Simulation summary

[DFT (PBEsol)] monoclinic Sc5Al2N7 (scandium aluminum nitride) in C2/m: volume = 10 Å³/atom
[DFT (PBE)] trigonal CdZn2O3 (cadmium zinc oxide) in P3m1: volume = 14 Å³/atom
[DFT (PBEsol)] HfSi3O8 in C2/m: volume = 9 Å³/atom
[r2SCAN+rVV10] tetragonal copper gallium sulfide in P4/mmm, uniaxial strain ε = -2.4% along [001]: volume = 15 Å³/atom; vs measured: unstrained CuGaS2 (I-42d): volume = 18.72 Å³/atom (diffraction)
[PET-OMat-S (machine-learned potential)] rock-salt PbSe in Fm-3m: volume = 30 Å³/atom; vs measured: volume = 28.45 Å³/atom (120 K, diffraction)
[DFT-LDA] monoclinic Mg3ZnO4 (magnesium zinc oxide) in C2/c: volume = 9 Å³/atom
[DFT (PBEsol)] monoclinic MgZn4O5 (magnesium zinc oxide) in C2/m, -1% (001) biaxial strain: volume = 10 Å³/atom
[BLYP] AuBiSe2 in P3m1 (remark: doubtful: it relaxed to a cell whose proportions differ from the given one's by over 8%): volume = 39 Å³/atom